Computed values

WC predicts that high quartz (SiO<sub>2</sub>) ((10-10) plane strained biaxially by +2.4%, remaining dimensions unchanged) has a theoretical minimum direct energy gap of 5.854 eV. In the lab, unstrained SiO2 (P42/mnm) shows an optical gap of 8.75 eV (single crystal, 290 K, optical absorption threshold).

PBE+D3(BJ) predicts that ordered Si<sub>2.75</sub>Ge<sub>0.25</sub>N<sub>4</sub> [No. 1] (-2% [001] uniaxial strain) has a theoretical minimum direct energy gap of 4.639 eV.

DFT-PBEsol predicts that OsSe2 [Pnnm] has a theoretical minimum direct energy gap of 0.801 eV.

r2SCAN+D3(BJ)-ATM gives Sc<sub>4</sub>YN<sub>5</sub> [No. 87] a theoretical minimum direct energy gap of 0.981 eV.

DFT (LDA) gives GeSn<sub>2</sub>S<sub>2</sub>Se<sub>4</sub> [No. 156] (remark: doubtful: the gap is so narrow that the bands may be crossed or inverted) a theoretical minimum direct energy gap of 0.384 eV.

r2SCAN0 predicts that V2O5 [Pbam] has a theoretical minimum direct energy gap of 3.512 eV. In the lab, V2O5 (Pmmn) shows a smallest direct gap of 2.3 eV (powder, diffuse reflectance).

optB88-vdW predicts that ordered Hf<sub>0.5</sub>Ti<sub>0.5</sub>O<sub>2</sub> [No. 12] (ε<sub>biax</sub> = +1% in the (010) plane) has a theoretical minimum direct energy gap of 2.951 eV.

mBJ predicts that SrCaZr2O6 [P4/mmm] has a theoretical minimum direct energy gap of 4.716 eV.